First-principles data

We ran PBE+D3(BJ) on WMoSe4 (Pmma) and found that its calculated direct gap Eg,dir is 1.052 eV. Experimentally, WMoSe4 (alloy, P63/mmc) has a smallest direct gap of 1.56 eV (optical absorption at room temperature).
We ran PET-MAD-S 1.6 (machine-learned potential) on monoclinic Ta3W3C5 (#8) and found that its cell volume per atom is 11.3 Å³ per atom.
We ran DFT-PBE on a (100) thin film of SnO2 (around 7 Å in thickness) and found that its ionisation energy is 7.99 eV.
When rhombohedral Ru2CoNiAl4 (#166) is calculated with PW91, the density of electronic states g(E) within roughly 0.4 eV on either side of the Fermi level is 0.237 states/eV per atom.
When the corundum-type Ga2O3(0001) surface (film thickness 6.7 Å) is calculated with HSE06@PBE, the ionisation energy is 8.50 eV.
We ran HSE06@PBE on a substitutional N impurity at the P site in tetragonal Al3PAs2 (#119) (1 of 5 replaced) and found that its calculated largest spacing between adjacent energy levels near the Fermi level is 2.041 eV and its calculated occupied-unoccupied gap is 2.041 eV.
When CuAl2O4 spinel is calculated with DFT (LDA) (remark: doubtful), the density of electronic states g(E) within roughly 0.4 eV on either side of the Fermi level is 0.413 states/eV per atom and the electron spin polarization in an energy window around EF is -94.96 %.
When the rhombohedral NiFe(10-10) surface (#166) (film thickness 5.8 Å) is calculated with DFT (LDA) (remark: doubtful: it includes the strain energy of another functional's geometry), the surface energy per unit area is 3.15 J/m².